{"formula": "Sc2MgRh4In", "sg": "R-3m", "xc": "DFT (r2SCAN)", "electrons per atom (filled shells, In 5p)": 2.2, "band centre from the Fermi level (filled shells, In 5p) [eV]": -3.24}
{"formula": "BaYMn2O5", "sg": "P4/nmm", "xc": "r2SCAN+U", "largest spin moment within a sphere [μB]": 3.88, "experiment": "ordered moment = 3.91 μB (for Mn, powder neutron diffraction)"}
{"formula": "intermetallic Sc₄Ni₂Rh", "sg": "R-3m", "xc": "DFT (r2SCAN)", "interband ε2 (3 eV)": 10, "interband ε2 (5 eV)": 9.5}
{"formula": "Cu6NiGeS8", "sg": "F-43m", "xc": "DFT (r2SCAN)", "mean spins with what they induce (Ni) [μB]": 0.87}
{"formula": "Ca2RhPdP2", "sg": "Pmc21", "xc": "DFT (r2SCAN)", "states at the Fermi level per eV per atom of its element (Ca 3d)": 0.20, "states at the Fermi level per eV per atom of its element (Rh 4d)": 0.82, "states at the Fermi level per eV per atom of its element (Pd 4d)": 0.20, "states at the Fermi level per eV per atom of its element (P 3p)": 0.50}
{"formula": "barium indium niobium oxide (Ba₄InNbO₈)", "sg": "Cmmm", "xc": "DFT (r2SCAN)", "elastic constant (C11) [GPa]": 184, "elastic constant (C12) [GPa]": 75.0, "elastic constant (C13) [GPa]": 65.2, "elastic constant (C22) [GPa]": 189, "elastic constant (C23) [GPa]": 76.0, "elastic constant (C33) [GPa]": 184}
{"formula": "C₁₈H₃₂CdN₆O₈", "sg": "C2", "xc": "r2SCAN+rVV10", "distance to the next valence band [eV]": 0.00}
{"formula": "intermetallic Y₈CoAg₂", "sg": "Cm", "xc": "DFT (r2SCAN)", "volume [Å³ per atom]": 27.7}
{"formula": "intermetallic Sc₃Mg₃Pt₂Au", "sg": "P-62m", "xc": "DFT (r2SCAN)", "field gradient Vzz (Sc) [×10²¹ V/m²]": 2.06, "field gradient's asymmetry (Sc)": 0.19, "quadrupole coupling size (Sc) [MHz]": 11.0, "highest NQR line (Sc) [MHz]": 2.34, "field gradient Vzz (Mg) [×10²¹ V/m²]": -0.46, "field gradient's asymmetry (Mg)": 0.32}
{"formula": "C₅H₆Br₂S₅", "sg": "P-1", "xc": "r2SCAN+rVV10", "elastic constant (C11) [GPa]": 19.3, "elastic constant (C12) [GPa]": 1.2, "elastic constant (C13) [GPa]": 4.9, "elastic constant (C22) [GPa]": 29.2, "elastic constant (C23) [GPa]": 5.0, "elastic constant (C33) [GPa]": 26.2}
{"formula": "C₈H₁₅NO₆", "sg": "P1", "xc": "hybrid DFT (HSE06)", "theoretical band gap [eV]": 5.18}
{"formula": "Tl2ZnMnF6", "sg": "Fm-3m", "xc": "r2SCAN+U", "nearest neighbours (Zn–F) [Å]": 2.05, "nearest neighbours (Mn–F) [Å]": 2.13, "nearest neighbours (Tl–F) [Å]": 2.96}
{"formula": "intermetallic La₂PtCu₃", "sg": "Pmm2", "xc": "DFT (r2SCAN)", "states at the Fermi level [per eV per atom]": 0.72}
{"formula": "intermetallic Sc₃MgPd₄", "sg": "I4/mmm", "xc": "DFT (r2SCAN)", "volume [Å³ per atom]": 17.4}
{"formula": "sodium zinc gallium selenide (NaZn₂GaSe₄)", "sg": "I-42m", "xc": "r2SCAN+rVV10", "theoretical least direct gap [eV]": 1.87}
{"formula": "potassium cadmium neptunium bromide (KCdNpBr₆)", "sg": "P-31c", "xc": "r2SCAN+U", "electrons per atom (filled shells, K 3p)": 6.0, "band centre from the valence band top (filled shells, K 3p) [eV]": -13.17, "electrons per atom (filled shells, Cd 4d)": 10, "band centre from the valence band top (filled shells, Cd 4d) [eV]": -8.15, "electrons per atom (filled shells, Np 6d)": 1.7, "electrons per atom (filled shells, Np 5f)": 4.2}
{"formula": "magnesium copper phosphide (MgCuP)", "sg": "F-43m", "xc": "hybrid DFT (HSE06)", "theoretical least direct gap [eV]": 1.78, "theoretical band gap with spin-orbit coupling [eV]": 1.54}
{"formula": "CuScSn2Se5", "sg": "Cmc21", "case": "119Sn Mössbauer spectrum", "xc": "r2SCAN+rVV10", "mean isomer shift against CaSnO3 or SnO2 [mm/s]": 3.05}
{"formula": "intermetallic CrAl₅", "sg": "R-3c", "xc": "DFT (r2SCAN)", "mean Bader basin volume (Cr) [Å³]": 15.7, "mean Bader basin volume (Al) [Å³]": 14.6}
{"formula": "intermetallic VGa", "sg": "P2₁/m", "xc": "DFT (r2SCAN)", "states at the Fermi level [per eV per atom]": 0.14}
{"formula": "intermetallic Sc₄MgIr₂Zn", "sg": "R-3m", "xc": "DFT (r2SCAN)", "remark": "metallic, and in good metals electrons carry most of the heat", "bulk over shear modulus": 2.92, "longitudinal sound speed [km/s]": 4.75, "transverse sound speed [km/s]": 2.30, "mean sound speed [km/s]": 2.59, "Debye temperature [K]": 294, "minimum lattice thermal conductivity [W/(m K)]": 0.76}
{"formula": "sodium cobalt gold oxide (Na₄CoAuO₅)", "sg": "Cmcm", "xc": "r2SCAN+U", "hole mass (along c) [m_e]": 3.9, "hole mass (along a) [m_e]": 11, "hole mass (along b) [m_e]": 39}
{"formula": "epsilon-indium monoselenide", "xc": "r2SCAN+rVV10", "mean Bader basin volume (In) [Å³]": 24.6, "mean Bader basin volume (Se) [Å³]": 34.3}
{"formula": "intermetallic SrCu₂Zn₉", "sg": "I4₁/amd", "xc": "DFT (r2SCAN)", "field gradient Vzz (Sr) [×10²¹ V/m²]": -0.26, "field gradient's asymmetry (Sr)": 0.00, "quadrupole coupling size (Sr) [MHz]": 1.92, "highest NQR line (Sr) [MHz]": 0.320, "field gradient Vzz (Cu) [×10²¹ V/m²]": 2.33, "field gradient's asymmetry (Cu)": 0.44}
{"formula": "lanthanum magnesium silicide (La₂MgSi₂)", "sg": "P4/mbm", "xc": "DFT (r2SCAN)", "permittivity at 633 nm (ε1)": 10, "permittivity at 633 nm (ε2)": 24}
{"formula": "lanthanum palladium carbide (La₃PdC)", "sg": "C2/m", "xc": "DFT (r2SCAN)", "unscreened plasma energy of free electrons [eV]": 1.96, "least unscreened plasma energy over polarisations [eV]": 1.79, "lowest plasmon [eV]": 11.17, "sunlight absorbed by an opaque piece [%]": 48, "daylight through a 10 nm film [%]": 29, "width of hyperbolic range [eV]": 0.00}
{"formula": "calcium magnesium bromide (Ca₅MgBr₁₂)", "sg": "C2/m", "xc": "r2SCAN+rVV10", "electron mass within layers [m_e]": 0.80, "electron density of states mass [m_e]": 3.5, "effective density of conduction states at 300 K [per cm³]": 1.7e+20, "distance to the next conduction band [eV]": 0.07, "hole mass [m_e]": 1.2, "hole mass within layers [m_e]": 2.8}
{"formula": "intermetallic LaMg₂InSn", "sg": "I4mm", "xc": "DFT (r2SCAN)", "reflectance (450 nm) [%]": 51, "reflectance (550 nm) [%]": 53, "reflectance (633 nm) [%]": 53, "reflectance (650 nm) [%]": 53}
{"formula": "Co8Ge", "sg": "I4/mmm", "xc": "DFT (r2SCAN)", "states at the Fermi level [per eV per atom]": 0.63}
{"formula": "intermetallic CuAu₃Zn₂", "sg": "Cmmm", "xc": "DFT (r2SCAN)", "volume [Å³ per atom]": 15.2}
{"formula": "rubidium indium sulfide (RbIn₅S₈)", "sg": "C2/m", "xc": "DFT (r2SCAN)", "mean Bader basin volume (Rb) [Å³]": 29.1, "mean Bader basin volume (In) [Å³]": 15.8, "mean Bader basin volume (S) [Å³]": 28.8}
{"formula": "copper tantalum sulfide (Cu₂TaS₄)", "sg": "P-42m", "xc": "r2SCAN+rVV10", "resistivity times mean free path along worst axis [×10⁻¹⁶ Ω m²]": 50.4, "spin polarisation of current [%]": -68}